Calculated properties

Within DFT (PBE), the (110) face of rock-salt RbBr (space group Fm$\bar{3}$m) (d$_{slab}$ = 12.4 Å) is found to have an electron affinity (EA) of 1.8 eV.
Within hybrid DFT (HSE06), the (010) face of InAl$_2$P$_3$ (space group Imm2) (d$_{slab}$ = 11.9 Å) is found to have an electron affinity (EA) of 4.2 eV.
An isolated sheet of Sb$_2$Se$_2$Te (space group R3m) (3-layer stack) was studied in r2SCAN+D3(BJ) (remark: doubtful), where its electron affinity (EA) equals 4.1 eV.
A thin (110)-oriented layer of AlP (about 12 Å thick, with nitrogen in place of the outermost phosphorus) was studied in HSE06@PBE, where its electron affinity (EA) equals 3.9 eV.
Within PET-OMat-S (machine-learned potential), hexagonal perovskite RbNiCl$_3$ is found to have an elastic stiffness constant C$_{11}$ of 29.31 GPa, an elastic stiffness constant C$_{12}$ of 10.41 GPa, an elastic stiffness constant C$_{13}$ of 5.98 GPa, an elastic stiffness constant C$_{33}$ of 48.50 GPa and an elastic stiffness constant C$_{44}$ of -0.62 GPa. Experiment gives it a C11 of 37.1 GPa (295 K, Brillouin scattering) and a C33 of 54.2 GPa (at room temperature, by Brillouin scattering).
Within DFT (PBEsol), a (101) film of AgO (about 8 Å thick, with N for the outermost O) is found to have a density of states within about 0.2 eV of the Fermi energy of 0.421 states/eV per atom.
A neutral Ba vacancy in BaSrTi$_2$O$_6$ (space group P4mm) (40 atoms per supercell) was studied in LAK, where its highest spin magnetic moment among all atomic sites equals 0.122 μB.
NiSe (space group R3m) was studied in DFT (PBE), where its density of states within about 0.2 eV of the Fermi energy equals 0.518 states/eV per atom.
The (010) surface of MnFe3 (space group Cmmm) (5.9 Å film) was studied in SevenNet-l3i5 (machine-learned potential), where its E$_{surf}$ equals 2.2 J/m².
A neutral As vacancy (next to 4 Al) in GaAl$_2$PAs$_2$ (space group P3m1) (24-atom supercell, +1.5% in-plane biaxial strain, (0001)-oriented in the ordered crystal's frame, pure-element reservoirs) was studied in DFT (PBE), where its E$_{form}$ equals 3.8 eV.
The (100) face of NbNiAl$_2$ (space group I$\bar{4}$m2) (d$_{slab}$ = 3.8 Å) was studied in DFT (LDA) (remark: doubtful), where its density of states within about 0.2 eV of the Fermi energy equals 0.648 states/eV per atom.
Within SevenNet-l3i5 (machine-learned potential), a neutral As vacancy (site 2 of 2) in Al2PAs (space group P3m1) (32-atom cell, from the pure elements) is found to have an E$_{form}$ of 3.5 eV.
Within r2SCAN+rVV10, an isolated sheet of 4H-PbI$_2$ (space group P6$_3$mc) (3-layer stack) is found to have an electron affinity (EA) of 3.7 eV.
GaAl$_2$AsSb$_2$ (space group P3m1) was studied in DFT (PBE), where its volume per atom equals 28 A^3/atom.
Within rigid-ion Morse (force field), the (001) face of Mg$_2$ZnO$_3$ (space group Immm) (d$_{slab}$ = 13.5 Å) is found to have an E$_{surf}$ of 2.0 J/m².
Within PBE0@PBE, an isolated sheet of CdCl$_2$ (space group R$\bar{3}$m) (3-layer stack) is found to have an ionization energy of 9.3 eV.
Within PBE+D3, Cd$_5$ZnP$_2$Bi$_2$ (space group Cmmm) is found to have a density of states within about 0.4 eV of the Fermi energy of 0.169 states/eV per atom.
Bi-site Pb (site 3 of 4) in a sheet of SnGeBi$_4$Se$_8$ (doped with 12.5% lead) was studied in DFT (r2SCAN) (remark: doubtful), where its work function equals 5.7 eV.
Within PET-OMat-S (machine-learned potential), zinc-blende FeN is found to have a volume per atom of 9 A^3/atom. In the lab, it shows a volume of 9.99 Å³/atom (diffraction).
Within r2SCAN+rVV10, an isolated sheet of Hf$_2$SSe$_2$Te (space group Pm) (2-layer stack) is found to have an electron affinity (EA) of 4.9 eV.
Within DFT (LDA), LuScY2O6 (space group Cm) (remark: doubtful) is found to have a hole conductivity effective mass (directional harmonic mean) of 1.330 mₑ.
Within PBE+D3(BJ), Au substituting for Mg in akimotoite (MgSiO3) (space group R-3) (1 in 14) is found to have a total magnetic moment per cell of 1 μB and a highest spin magnetic moment among all atomic sites of 0.500 μB.
YNbO$_4$ (space group P2/c) was studied in DFT (PBE), where its volume per atom equals 12 A^3/atom. Experiment gives YNbO4 (C2/c) a volume of 12.36 Å³/atom (diffraction).
The (110) surface of CoPtPdNi (space group P4mm) (5.6 Å film) was studied in DFT (PBE), where its density of states within about 0.2 eV of the Fermi energy equals 1.467 states/eV per atom, its spin polarization ratio near the Fermi energy equals -68.22 % and its highest spin magnetic moment among all atomic sites equals 2.106 μB.